Measurements on CdTe (F-43m) find a formation enthalpy of -102 kJ/mol (298 K). Calculations on rocksalt CdTe (space group Fm-3m) with optB86b-vdW (remark: doubtful: it includes the strain energy of another functional's geometry) yield a formation energy from the elements of -0.3 eV per atom.
Experiment gives unstrained Al2O3 (R-3c) a volume of 8.50 Å³/atom (diffraction). Calculations on alpha-Al2O3 ((0001) biaxial strain, ε = -2.4%) with rigid-ion Morse (force field) yield a volume per atom of 8 Å^3/atom.
With DFT-PBEsol, we obtain for alpha-WO3 (space group P4/nmm) (+3% strain along the [110] axis, no transverse cell relaxation) (remark: without LO-TO splitting) a highest phonon wavenumber at q = 0 (without LO–TO splitting) of 981 cm-1.
Calculations on NbWSSe3 (space group P3m1) with vdW-DF yield a DOS within ~0.2 eV of E_F of 0.497 states/eV per atom.
With DFT-PBE, we obtain for SnGe (space group F-43m) a Hill-averaged shear modulus G_H of 28.70 GPa, a Hill-averaged Young's modulus of 71.20 GPa, a c11 of 73.26 GPa, a c12 of 31.97 GPa and a c44 of 35.78 GPa.
With DFT-PBEsol, we obtain for VGaP (space group P-62m) a theoretical density of 6.211 g/cm3, a mean distance to the closest neighbouring atom of 2.449 angstrom, a cell parameter a of 6.487 angstrom, a unit-cell edge length c of 3.337 angstrom and a ⟨d_NN⟩ (V site, 10-fold coordination) of 2.636 angstrom.
With DFT-PBEsol, we obtain for an ultrathin sheet of Pd2SeTe (using the Mn2SeTe cell parameters) a mean distance to the closest neighbouring atom of 2.558 angstrom, a separation of the outermost nuclei along the surface normal of 3.793 angstrom and a ⟨d_NN⟩ (Pd site, 8-fold coordination) of 2.578 angstrom.
With DFT-PBE, we obtain for InI (space group Fm-3m) an E − E(Cmcm) of 3.83 meV atom⁻¹.
Calculations on Co3NiAl4 (space group R3) with CHGNet 0.3.0 (machine-learned potential) yield a volume per atom of 12 Å^3/atom.
When unstrained AlP (F-43m) is measured, the smallest direct gap is 3.6 eV (298 K, at zone centre). Calculations on AlP (space group P63mc) (on the lattice of AlAs) with DFT-HSE06 yield a theoretical minimum direct energy gap of 2.910 eV.
With DFT-PBE, we obtain for tetragonal perovskite PbTiO3 a theoretical minimum direct energy gap of 2.884 eV.
With MACE-MPA-0 (machine-learned potential), we obtain for Mg3Zn4O7 (space group R3m) (R3m order with 14% unlike pairs) a formation energy from the elements of -2.1 eV per atom.
With PET-OMat-S (machine-learned potential), we obtain for Si3C2Ge (space group P6_3mc) a Hill-averaged shear modulus G_H of 58.54 GPa, a Hill-averaged Young's modulus of 153.7 GPa, a c11 of 217.3 GPa, a c12 of 86.17 GPa, a c13 of 96.64 GPa and a c33 of 240.9 GPa.
With Stillinger-Weber (force field), we obtain for Cd4S3Se (space group R3m) (+1% biaxial strain in the (0001) plane) a ΔE vs. the undeformed cell of 2.061 meV atom⁻¹ and an avg. in-plane stress (+ = tension) of 1.278 GPa.
Calculations on LaScBi2O6 (space group R3) with GW (G₀W₀@PBE) yield a theoretical E_gap of 3.9 eV.
With DFT-r2SCAN, we obtain for ZnVAsO6 (space group Cm) a volume per atom of 12 Å^3/atom.
With PBE+D3(BJ), we obtain for AlB7P8 (space group P-6m2) a cell parameter a of 6.591 angstrom, a unit-cell edge length c of 6.835 angstrom, a theoretical density of 2.264 g/cm3 and a mean distance to the closest neighbouring atom of 1.882 angstrom.
With DFT-PBEsol, we obtain for LaGe (space group Cmcm) a volume per atom of 28 Å^3/atom.
With DFT-PBEsol, we obtain for ZrVH3 (space group Cmcm) a magnetization M of 0.1 μB/atom.
With MEAM (force field), we obtain for PdCo (space group R-3m) (-2.25% biaxial strain in the (0001) plane) (remark: not the ground state) a ΔE vs. the undeformed cell of 14.54 meV atom⁻¹ and an avg. in-plane stress (+ = tension) of -8.375 GPa.
With DFT (LDA), we obtain for chalcopyrite CuInSe2 (space group I-42d) (at 0.5 GPa) a lowest ω_opt(Γ) (< 0 if imaginary) of 57.07 cm-1.
With DFT-PBEsol, we obtain for ScInAl2Se6 (space group R3) a lowest ω_opt(Γ) (< 0 if imaginary) of 72.46 cm-1, a mean clamped-ion dielectric constant of 10.95 and an orientationally averaged refractive index in the long-wavelength limit of 3.309.
When Cr3Te4 (monoclinic, C2/m) is measured, the ordered moment is 2.68 μB (single crystal, for Cr, 3 K, field-dependent magnetization M(H)). Calculations on monoclinic Cr3Te4 (magnetic ordering: ferromagnetic) with DFT-PBE yield a DOS within ~0.4 eV of E_F of 0.352 states/eV per atom, a spin polarization around the Fermi energy of 70.55 % and a maximum atom-resolved spin moment of 3.853 Bohr magnetons.
Calculations on InB3N3As (space group Pmm2) with PBE+D3(BJ) yield a volume per atom of 18 Å^3/atom.